DFT results

monoclinic AgGaSe₂O₈ (C2/m), +1.2% [001] uniaxial strain; hybrid DFT (HSE06); calculated smallest direct gap: 3.421 eV; energy relative to the unstrained cell: 0.024 meV/atom; uniaxial stress, positive in tension: 0.281 GPa
monoclinic C₆F₂N₄S₂ (P2₁/c), external pressure of 6 GPa; r²SCAN+SOC; calculated smallest direct gap: 1.429 eV
triclinic CH₇Ga₃O (P-1); DFT (LDA); calculated smallest direct gap: 2.537 eV
CsGeTaS5 (P-1), +2.4% biaxial strain in the (001) plane; hybrid DFT (HSE06); calculated smallest direct gap: 2.053 eV
rhombohedral ScInSe₃ (R3m), lattice fixed to that of YInSe₃; HSE06+D3(BJ); calculated smallest direct gap: 1.518 eV
CdTiBr6 (R-3); hybrid DFT (HSE06); calculated smallest direct gap: 2.327 eV
monoclinic P₄Se₂S₃ (C2/c), lattice fixed to that of As₄Se₂S₃; r²SCAN+rVV10; calculated smallest direct gap: 1.000 eV
monoclinic ordered Mg₀.₂₅Cd₀.₇₅Se (C2/m), +2% [100] uniaxial strain; hybrid DFT (HSE06); calculated smallest direct gap: 0.864 eV; energy relative to the unstrained cell: 2.245 meV/atom; uniaxial stress, positive in tension: 1.734 GPa
monoclinic ordered Cs₂Cd₀.₅Zn₀.₅Ge (C2/m), +3% (001) biaxial strain, out-of-plane dimension fixed; hybrid DFT (HSE06); calculated smallest direct gap: 0.730 eV
trigonal NaMgSbI₆ (P312); hybrid DFT (HSE06); calculated smallest direct gap: 3.000 eV
trigonal ordered W₀.₅Mo₀.₅S₀.₂₅Se₁.₇₅ (P3m1), +1.5% biaxial strain parallel to (0001); r²SCAN+rVV10; calculated smallest direct gap: 0.644 eV
orthorhombic C₃H₇NO₂Te (P2₁2₁2₁); HSE06+D3(BJ); calculated smallest direct gap: 4.497 eV
rhombohedral Sr₃V₂O₈ (strontium orthovanadate) (R-3m), +1% biaxial strain parallel to (10-10); DFT (PBEsol); calculated smallest direct gap: 3.749 eV [experimental value: unstrained Sr3V2O8 (R-3m): band gap = 3.45 eV (powder, 295 K, UV-visible diffuse reflectance)]
monoclinic ordered Ga₀.₁₂₅Al₀.₈₇₅P₀.₂₅As₀.₇₅ (Pm), +2% biaxial strain parallel to (100); hybrid DFT (HSE06); calculated smallest direct gap: 1.921 eV; energy relative to the unstrained cell: 7.543 meV/atom; mean in-plane stress, positive in tension: 2.785 GPa
orthorhombic Ag₅PS₄Cl₂ (Amm2); hybrid DFT (HSE06); calculated smallest direct gap: 2.982 eV
rhombohedral SrZrO₃ (strontium zirconium trioxide) (R3c), lattice fixed to that of SrTiO₃; hybrid DFT (HSE06); calculated smallest direct gap: 5.963 eV
PbSnO3 (C2/m), +0.75% biaxial strain in the (001) plane; revPBE0; calculated smallest direct gap: 3.953 eV [experimental value: unstrained PbSnO3 (Fd-3m): band gap = 2.8 eV (powder, UV-vis diffuse reflectance)]
orthorhombic RbHg₂GaTe₄ (I222); MGGAC; calculated smallest direct gap: 1.994 eV
trigonal Ba₃SSe₂ (P-3m1), -1% biaxial strain parallel to (11-20); PBEsol0; calculated smallest direct gap: 3.638 eV
tetragonal Li₂UO₄ (lithium monouranate) (I4/mmm); DD-RSH-CAM; calculated smallest direct gap: 6.523 eV
triclinic ordered Zn₁.₅Cd₀.₅GaNO₂ (P1), +1.5% [100] uniaxial strain; hybrid DFT (HSE06); calculated smallest direct gap: 2.135 eV
monoclinic YAgSe₂ (C2/m), +1.5% biaxial strain parallel to (100); TPSSh; calculated smallest direct gap: 2.583 eV
C6H20Cl2N2O10 (C2/c); PBE0-1/3; calculated smallest direct gap: 9.330 eV
orthorhombic ordered Mg₀.₇₅Hg₀.₂₅S₀.₇₅Se₀.₂₅ (Amm2); HSE12s; calculated smallest direct gap: 2.613 eV; hole mass (harmonic mean over directions): 0.548 m_e
ZnZrF6 (P-31c); hybrid DFT (HSE06); calculated smallest direct gap: 8.512 eV
rock-salt ZnO (Fm-3m); DFT (r2SCAN); calculated smallest direct gap: 2.916 eV [experimental value: ZnO (P63mc): band gap = 3.2 eV (300 K)]
monoclinic In₄Sn₃PbTe₄ (Pm); HISS; calculated smallest direct gap: 0.322 eV
K2Li4SbAs (Pmm2), +1.5% biaxial strain in the (001) plane; hybrid DFT (HSE06); calculated smallest direct gap: 1.333 eV; energy relative to the unstrained cell: 1.610 meV/atom; mean in-plane stress, positive in tension: 0.725 GPa
triclinic ordered MgSi₀.₂₅Ge₀.₇₅P₀.₅As₁.₅ (P1); hybrid DFT (HSE06); calculated smallest direct gap: 1.917 eV
BiOCl (bismuth(III) oxychloride), isolated sheet; HSE06@PBE; calculated smallest direct gap: 4.665 eV
CsCl-type CsBr (Pm-3m), -2.4% biaxial strain in the (110) plane, other dimensions held; evGW0@r²SCAN; calculated smallest direct gap: 7.420 eV [experimental value: unstrained CsBr (Pm-3m): band gap = 7.3 eV]
monoclinic C₄H₅ClN₂O₄ (P2₁/c), external pressure of 6 GPa; HSE06+D3; calculated smallest direct gap: 4.851 eV